crystal; symmetry; case; functional; calculated energy gap [eV]; observed
BaRhSiO6; No. 149; -; PBEsol+SOC; 0.00; -
NaAu3TiS4; No. 215; -; evGW0@PBEsol; 0.83; -
MgZn2In2O6; No. 160; -; LDA; 0.67; -
AuCrS2; No. 166; +2% equibiaxial strain in (10-10); mBEEF; 1.13; -
Y2AuIn; P4/mmm; -; r2SCAN+rVV10+SOC; 0.00; -
VRuNi; No. 187; -; r2SCAN+rVV10; 0.00; -
Zr2PtH2; No. 139; -; HSE06; 0.00; -
La2O3; No. 12; -; HSE06; 5.33; La2O3 (P-3m1): band gap = 5.4 eV (single crystal, optical absorption edge)